Calculated properties

magnesium selenide (P4/nmm) by HSE06+BSE => BSE refractive index at 589 nm 2.606 [experiment: MgSe (phase not stated): refractive index = 2.44 (at 589 nm)]
Mo3N4Ti (P-3m1) by r²SCAN+SOC (remark: doubtful: the average over energy may be far from the value at the Fermi level itself, and can even change the other way) => average DOS within approximately ±0.2 eV of the Fermi level 0.414 states/eV per atom
N3Ta2V (P-62c) by PBEsol (remark: without LO-TO splitting) => ω_max(Γ) 766 cm-1
BaMnOP2Ti (Pmmm), in the BaTiMnAs2O lattice by HSE06 => net spin moment 0.8 μB/atom
CSbZr2 (P63/mmc) by BLYP => volume 19 Å^3/atom
AsInSn (F-43m) by HSE06 => volume 29 Å^3/atom
F6MnW (R-3) by r²SCAN => volume 17 Å^3/atom
scheelite-type yttrium orthovanadate by r²SCAN (remark: without LO-TO splitting) => ω_max(Γ) 848 cm-1 [experiment: highest zone-centre phonon = 828 cm⁻¹ (Raman scattering)]